First-principles data

NaInO2 in R-3m, (0001) in-plane biaxial strain of +2.4% by revPBE+D3 → theoretical smallest direct gap 1.913 eV; vs observed: unstrained NaInO2 (R-3m): band gap 3.9 eV (powder)
Hf3Zr4N7 in C2/m by PET-OMat-S (machine-learned potential) → shear modulus (Hill average) 131.7 GPa, Young's modulus (Hill average) 334.6 GPa, Poisson's ratio (Hill average) 0.271, longitudinal speed of sound in a polycrystal 6.494 km/s, transverse speed of sound in a polycrystal 3.642 km/s, elastic Debye temperature 528.2 K
Hf2TiNbO8 in P1 by SevenNet-0 (machine-learned potential) (remark: without LO-TO splitting) → top optical phonon 645 cm-1
Pb6O in P-31c by MACE-MPA-0 (machine-learned potential) → energy of formation -0.18 eV/atom
rhombohedral YOF by PBEsol → lattice constant a 3.773 Å, lattice constant c 18.81 Å, density 5.322 g/cm³, mean distance to the nearest neighbour 2.304 Å; vs observed: a = 3.82, c = 18.97 Å, density 5.23 g/cm³ (rhombohedral, powder, X-ray density, X-ray diffraction)
K4SiCO6 in C2, at 8 GPa by PBE → density 2.748 g/cm³, mean distance to the nearest neighbour 1.822 Å, mean distance from the K site to its 2 nearest neighbours 2.595 Å
SbVSe4, ultrathin sheet, uniaxial ΔL/L0 = +1.6% along the in-plane direction orthogonal to a shortest lattice vector by PBE → density of states within about 0.2 eV of the Fermi level 0.534 states/eV per atom, spin polarisation near the Fermi level 36.13 %, largest spin moment on one atom 0.858 μB
Ge2Si in I-4m2, (110) in-plane biaxial strain of -1% by LDA (remark: doubtful: the gap is so narrow that the bands may be inverted) → hole mass (harmonic mean over directions) 0.117 m_e
Hg4CdTe5 in Imm2 by MACE-MPA-0+D3(BJ) (machine-learned potential) → lowest optical phonon at the zone centre (negative if imaginary) 19.70 cm⁻¹
tetragonal perovskite SrRuO3 in I4/mcm, (001) in-plane biaxial strain of -3% by PBEsol → net moment 0.25 μB/atom; vs observed: unstrained SrRuO3 (orthorhombic perovskite, Pnma): saturation moment per atom 0.28 μB
wurtzite ZnTe in P63mc by LDA → theoretical band gap 0.87 eV; vs observed: ZnTe (P63mc): band gap 2.3 eV (nanostructure, micro-photoluminescence of single nanowires at room temperature)
Ba3SnS5 in I4/mcm, +3% biaxial strain in the (001) plane by HSE06@PBE → theoretical smallest direct gap 2.730 eV
TiTaNb4N6 in P3m1 by PET-OMat-S (machine-learned potential) → shear modulus (Hill average) 91.50 GPa, Young's modulus (Hill average) 245.6 GPa, elastic constant C11 353.5 GPa, elastic constant C12 179.5 GPa, elastic constant C13 231.9 GPa, elastic constant C33 350.1 GPa
La2YAlO6 in Amm2 by r2SCAN → mean electron mass 0.74 m_e
Ba2ZrSnO6 in P4/mmm, +1% biaxial strain in the (001) plane by PET-OMat-S+D3(BJ) (machine-learned potential) → energy relative to the unstrained cell 2.747 meV/atom, mean in-plane stress, positive in tension 2.946 GPa
ScIn2AlO6 in R3, on the lattice of ScGa2AlO6 by PBE (remark: doubtful) → hole mass (harmonic mean over directions) 1.296 m_e
ErGa3 in Pm-3m, at 5 gigapascals by AM05+U → net moment 0.74 μB/atom
GeHf3O8 in C2/m by PET-MAD-S 1.6+D3(BJ) (machine-learned potential) → volume 11.6 Å³/atom
Ga2SeS in P63mc, -0.5% biaxial strain in the (0001) plane by r²SCAN+D3(BJ) → lattice constant a 3.647 Å, lattice constant c 15.83 Å, density 4.561 g/cm³, mean distance to the nearest neighbour 2.387 Å, shortest distance from Ga to its first shell of neighbours 2.349 Å, longest distance from Ga to its first shell of neighbours 2.430 Å
Be3ZnO4 in I-42m by r²SCAN+D3(BJ) → volume 7.9 Å³/atom
LiFeO2 in P63mc, (0001) in-plane biaxial strain of +1.5% by PBE (remark: not the ground state; doubtful) → density of states within about 0.2 eV of the Fermi level 0.525 states/eV per atom
La4ZrSi2O12 in R-3, -1.6% biaxial strain in the (0001) plane by PBEsol → volume 11.4 Å³/atom
HgBr2, ultrathin sheet by TPSS → mean electron mass 0.58 m_e
GeSe, ultrathin sheet by PBE → lattice constant a 3.976 Å, lattice constant b 4.259 Å, mean distance to the nearest neighbour 2.539 Å, height between the outermost atoms 2.609 Å
La2RuAlO6 in R-3, uniaxial strain ε = -0.5% along [0001] by r2SCAN → net moment 0.10 μB/atom
Ti2Te3S, sheet by LDA (remark: doubtful) → work function 5.18 eV
TaSbSe5 in I4mm by MACE-MPA-0 (machine-learned potential) (remark: without LO-TO splitting) → top optical phonon 253 cm-1
MgInAlO4 in Imma, lattice parameters set to CdInAlO4 values by HSE06@PBE → theoretical band gap 3.51 eV
Sr2TiNbO6 in P4/mmm by MACE-MPA-0 (machine-learned potential) → elastic constant C44 76.33 GPa
BaTiO3 in Pm-3m, lattice parameters set to SrTiO3 values by PBEsol (remark: doubtful) → lowest optical phonon at the zone centre (negative if imaginary) 97.01 cm⁻¹
Ti2AgAl5 in P2 by PBE → energy of formation -0.15 eV/atom
ordered Mg1.5Zn1.5As2 in P-42m by PBE → volume 22.4 Å³/atom